compound  space group  system  theory  remark  result  expt.
magnesium cadmium selenide Mg3CdSe4  P-43m, #215  -  r²SCAN+rVV10  -  computed widest band gap in the vicinity of the Fermi level 2.605 eV; computed HOMO-LUMO gap 2.605 eV  -
lead cadmium tin selenide PbCdSn2Se4  P2/m, #10  V_Sn^0 (site 2 of 2), 32-atom cell  hybrid DFT (HSE06)  -  computed widest band gap in the vicinity of the Fermi level 0.264 eV; computed HOMO-LUMO gap 0.000 eV  -
magnesium cadmium zinc selenide MgCdZnSe3  P3m1, #156  -  hybrid DFT (HSE06)  -  computed widest band gap in the vicinity of the Fermi level 2.105 eV; computed HOMO-LUMO gap 2.105 eV  -
In5Al2As6Sb  Cm  neutral As-on-Al antisite (next to 4 As), 28-atom cell  PBE0  -  computed widest band gap in the vicinity of the Fermi level 0.697 eV; computed HOMO-LUMO gap 0.697 eV  -
cadmium zinc oxide CdZn3O4  R-3m, #166  -  hybrid DFT (HSE06)  -  computed widest band gap in the vicinity of the Fermi level 1.980 eV; computed HOMO-LUMO gap 1.980 eV  CdZn3O4 (alloy, P63mc): band gap 2.46 eV (film, near-band-edge luminescence)
potassium indium chloride KInCl3  R3, #146  -  MGGAC  -  computed widest band gap in the vicinity of the Fermi level 2.961 eV; computed HOMO-LUMO gap 2.961 eV  -
InAlPSb  Pmm2  neutral Sb-on-P antisite (site 2 of 3), 24-atom cell  DFT-PBEsol  -  computed widest band gap in the vicinity of the Fermi level 0.434 eV; computed HOMO-LUMO gap 0.434 eV  -
scandium aluminum nitride ScAlN2  Pmc21, #26  Hg_Al, 1 in 8  TASK  -  computed widest band gap in the vicinity of the Fermi level 2.428 eV; computed HOMO-LUMO gap 0.000 eV  -
sodium iron aluminum hydride NaFeAlH6  P312, #149  O_i^0, 72-atom cell  DFT (r2SCAN)  -  computed widest band gap in the vicinity of the Fermi level 1.148 eV; computed HOMO-LUMO gap 0.000 eV  -
indium gallium selenide In2GaSe3  C2/m, #12  V_In^0 (next to 1 In and 3 Se), 36-atom cell  r²SCAN+D3(BJ)-ATM  -  computed widest band gap in the vicinity of the Fermi level 0.542 eV; computed HOMO-LUMO gap 0.468 eV  -
PtHfS2Se2  P3m1, #156  -  M06-SX  -  computed widest band gap in the vicinity of the Fermi level 1.185 eV; computed HOMO-LUMO gap 1.185 eV  -
monoclinic TaBiBa2O6  -  Ge_Ta, 1 in 4  B3LYP  -  computed widest band gap in the vicinity of the Fermi level 2.723 eV; computed HOMO-LUMO gap 0.000 eV; largest atomic spin magnetic moment 0.073 μ_B  TaBiBa2O6 (R-3): band gap 3.2 eV (film, 40 nm, optical absorption)
potassium lead iridium hydride KPbIrH6  P3m1, #156  -  TASK  -  computed widest band gap in the vicinity of the Fermi level 2.951 eV; computed HOMO-LUMO gap 2.951 eV  -
titanite-type CaGe2O5  C2/c, #15  Re_Ca, 25% Re  hybrid DFT (HSE06)  -  computed widest band gap in the vicinity of the Fermi level 1.945 eV; computed HOMO-LUMO gap 0.661 eV; M_tot per cell 3 μ_B  -
Zr3GeO8  Fmm2  -  HSE12  -  computed widest band gap in the vicinity of the Fermi level 6.272 eV; computed HOMO-LUMO gap 6.272 eV  -
In3AlAs4  Amm2  neutral As vacancy (next to 2 Al and 2 In), 32-atom cell  hybrid DFT (HSE06)  -  computed widest band gap in the vicinity of the Fermi level 0.514 eV; computed HOMO-LUMO gap 0.036 eV; M_tot per cell 1 μ_B; largest atomic spin magnetic moment 0.076 μ_B  -
GeNO2  Pm, #6  -  M06-SX  -  computed widest band gap in the vicinity of the Fermi level 6.164 eV; computed HOMO-LUMO gap 6.164 eV  -
trigonal SbI3  -  -  DFT (LDA)  -  computed widest band gap in the vicinity of the Fermi level 2.055 eV; computed HOMO-LUMO gap 2.055 eV  band gap 2.3 eV
indium gallium aluminum nitride In2GaAlN4  Amm2, #38  V_In^0, 32-atom cell  hybrid DFT (HSE06)  -  computed widest band gap in the vicinity of the Fermi level 0.409 eV; computed HOMO-LUMO gap 0.383 eV; M_tot per cell 3 μ_B; largest atomic spin magnetic moment 0.676 μ_B  -
CoB2O4  C2/c, #15  -  HISS  not the ground state  computed widest band gap in the vicinity of the Fermi level 5.523 eV; computed HOMO-LUMO gap 5.523 eV; largest atomic spin magnetic moment 2.725 μ_B  -
Sr2Mg2Sb3  P-1  neutral Sr vacancy (11-fold site), 28-atom cell  hybrid DFT (HSE06)  -  computed widest band gap in the vicinity of the Fermi level 0.618 eV; computed HOMO-LUMO gap 0.000 eV  -
strontium samarium aluminum oxide SrSm2Al2O7  I4/mmm, #139  N_O (site 3 of 3), 14.3% N  DFT (r2SCAN)  -  computed widest band gap in the vicinity of the Fermi level 0.709 eV; computed HOMO-LUMO gap 0.053 eV  -
Al2In2NP3  Pmm2, #25  In_Al^0, 32-atom cell  hybrid DFT (HSE06)  -  computed widest band gap in the vicinity of the Fermi level 0.788 eV; computed HOMO-LUMO gap 0.788 eV  -
Ga5Al3N7P  Cm  In substituting for Al (site 2 of 3), 1 in 6  DD-PBE0  -  computed widest band gap in the vicinity of the Fermi level 1.064 eV; computed HOMO-LUMO gap 1.064 eV  -